WBO4 [I41/amd] by r²SCAN+U -> density 8.05 g/cm³, energy above competing phases 27 meV/atom
C54 titanium disilicide [Fddd] by r²SCAN -> volume 14.0 Å³/atom [lab value: volume = 14.14 Å³/atom (diffraction)]